First-principles data

Within DFT-LDA, a bismuth selenide(001) slab (space group Pnma, orthorhombic) (11.4 Å thick film) is found to have a conduction band minimum below the vacuum level of 4.6 eV.
A 2D sheet of ordered Mo0.5W0.5Te2 (space group C2/m, monoclinic) (1 ML) was studied in DFT-LDA, where its conduction band minimum below the vacuum level equals 4.1 eV.
Within HSE06 hybrid DFT, a 2D sheet of gray arsenic (space group R-3m, rhombohedral) (1 ML) is found to have a conduction band minimum below the vacuum level of 3.5 eV.
Within DFT-LDA, a (10-10) film of GaN (about 8 Å thick) is found to have a conduction band minimum below the vacuum level of 4.4 eV.
Within GGA-PBE, an α-cristobalite silica(100) slab (7.4 Å thick film) is found to have a conduction band minimum below the vacuum level of 2.5 eV. As measured, SiO2 (phase not stated) has an electron affinity of 0.9 eV.
a corundum-type indium oxide(0001) slab (space group R-3c, rhombohedral) (9.8 Å thick film) was studied in GGA-PBEsol, where its conduction band minimum below the vacuum level equals 5.1 eV. In experiments on In2O3 (Ia-3), the electron affinity is 4.45 eV.
A sheet of 2H-WSSe (space group P63mc) (2 layers) was studied in DFT-LDA (remark: doubtful), where its conduction band minimum below the vacuum level equals 3.3 eV.
A (110) surface slab of boron phosphide (thickness ≈ 11 Å, As substituted for the outermost P) was studied in r2SCAN+rVV10, where its conduction band minimum below the vacuum level equals 4.9 eV.
Within HSE06 hybrid DFT, the (11-20) surface of ScAl3N4 (space group P3m1) (4.8 Å film) is found to have a conduction band minimum below the vacuum level of 2.4 eV.
a NaO3Br(001) slab (space group P2_13, cubic) (10.0 Å thick film) was studied in GGA-PBE, where its conduction band minimum below the vacuum level equals 2.1 eV.
Within r2SCAN+rVV10, a 2D sheet of lead tetrafluoride (space group I4/mmm, tetragonal) (1 ML) is found to have a conduction band minimum below the vacuum level of 7.8 eV.
A 2D sheet of InSbSeTe2 (space group R3m, rhombohedral) (1 ML) was studied in rVV10+SOC (remark: doubtful), where its conduction band minimum below the vacuum level equals 4.9 eV.
A neutral Te vacancy (next to 3 Bi and 3 Ge) in a sheet of GeBiSbTe4 (28-atom cell) was studied in GGA-PBEsol (remark: doubtful), where its conduction band minimum below the vacuum level equals 4.4 eV.
Within HSE06 hybrid DFT, the (11-20) surface of In2SbBi (space group R3m) (9.5 Å film) is found to have a conduction band minimum below the vacuum level of 3.8 eV.
a cubic silver oxide(111) slab (8.0 Å thick film) was studied in r2SCAN meta-GGA, where its conduction band minimum below the vacuum level equals 4.4 eV.
Within GGA-PBEsol, the (100) surface of HfZrO4 (space group Pmmn) (5.4 Å film) is found to have a conduction band minimum below the vacuum level of 2.2 eV.
A P_Se center in a sheet of Sn2PtS4Se2 (1/6 substitution) was studied in GGA-PBE, where its conduction band minimum below the vacuum level equals 5.7 eV.
Within GGA-PBE, a sheet of SnGeSeTe (space group Pm) (2 layers) (remark: doubtful) is found to have a conduction band minimum below the vacuum level of 4.6 eV.
Within rev-vdW-DF2, a (110) surface slab of lead sulfide (thickness ≈ 8 Å, Sn substituted for the outermost Pb) is found to have a conduction band minimum below the vacuum level of 4.0 eV.
Within PBE+D3(BJ), a 2D sheet of In2GaAlSe6 (space group Cm, monoclinic) (2-layer slab) (remark: doubtful) is found to have a conduction band minimum below the vacuum level of 4.2 eV.
an ordered InAs0.6Sb0.4(100) slab (space group Imm2, orthorhombic) (9.0 Å thick film) was studied in DFT-LDA, where its conduction band minimum below the vacuum level equals 4.2 eV.
Within SCAN, a tetragonal rutile tin dioxide(110) slab (6.7 Å thick film) is found to have a conduction band minimum below the vacuum level of 6.6 eV. Experiment gives SnO2 (P42/mnm) an electron affinity of 5 eV.
an ordered Sn0.5Ge0.5O2(010) slab (space group Cmmm, orthorhombic) (13.1 Å thick film) was studied in PW91, where its conduction band minimum below the vacuum level equals 6.5 eV.
Within LAK, a 2D sheet of ordered MoSe1.5Te0.5 is found to have a conduction band minimum below the vacuum level of 3.8 eV.
Within PBE+D3(BJ), a 2D sheet of silver tetrachloroaluminate (space group C2/m, monoclinic) (1 ML) is found to have a conduction band minimum below the vacuum level of 3.2 eV.
Within GGA-PBEsol, an ordered Hf0.2Zr0.8O2(100) slab (space group I4/m, tetragonal) (8.0 Å thick film) is found to have a conduction band minimum below the vacuum level of 3.2 eV.
an ordered Sc0.5Al0.5N(11-20) slab (space group R-3m, rhombohedral) (9.1 Å thick film) was studied in rev-vdW-DF2, where its conduction band minimum below the vacuum level equals 3.1 eV.
Within GGA-PBEsol, a Ga3AlPAs3(010) slab (space group Cm, monoclinic) (6.0 Å thick film) is found to have a conduction band minimum below the vacuum level of 5.0 eV.
Within HSE06@PBE, a 2D sheet of orthorhombic tin selenide (space group Pnma, orthorhombic) (4-layer slab) is found to have a conduction band minimum below the vacuum level of 3.5 eV. When SnSe (orthorhombic (GeS-type, Pnma)) is measured, the electron affinity is 4.03 eV ((100) face, photoemission plus optical absorption).
Within PBE+D3(BJ), a 2D sheet of WTeS (space group C2/m, monoclinic) (2-layer slab) is found to have a conduction band minimum below the vacuum level of 3.7 eV.
A sheet of Hf2TiS6 (space group C2/m) (2 layers) was studied in rev-vdW-DF2, where its conduction band minimum below the vacuum level equals 5.8 eV.
Within HSE06@PBE, a (110) surface slab of sodium chloride (thickness ≈ 8 Å, K substituted for the outermost Na) is found to have a conduction band minimum below the vacuum level of 1.0 eV.